Simulation summary

1. C15 ZrFe2 (Fd-3m, No. 227): revPBE+D3 spin moment of Zr 0.38 μB, spin moment of Fe 1.83 μB; vs lab value: ordered moment = 0.32 μB (for Zr, opposite to the moments of iron, at 4.2 K, by polarised neutron diffraction, on a single crystal), ordered moment = 2.11 μB (single crystal, for Fe, 4.2 K, polarized and unpolarized neutron diffraction)
2. C15 ZrCo2 (Fd-3m, No. 227): r²SCAN+D4 spin moment of Zr 0.34 μB, spin moment of Co 1.38 μB
3. B2 ZrCo (Pm-3m): rVV10 spin moment of Zr 0.07 μB, spin moment of Co 1.03 μB
4. AuBe5-type ZrNi5 (F-43m, No. 216): HSEsol spin moment of Zr 0.25 μB, spin moment of Ni 0.97 μB
5. MgCu2-type ZrZn2: BLYP spin moment of Zr 0.50 μB
6. tetragonal ZrAu2 (I4/mmm, No. 139): DFT-LDA spin moment of Zr 0.00 μB
7. hexagonal ZrCl3 (zirconium trichloride) (P63/mcm, No. 193): optB86b-vdW spin moment of Zr 0.00 μB
8. tetragonal Zr2Co (I4/mcm, No. 140): rVV10 spin moment of Zr 0.00 μB, spin moment of Co 0.00 μB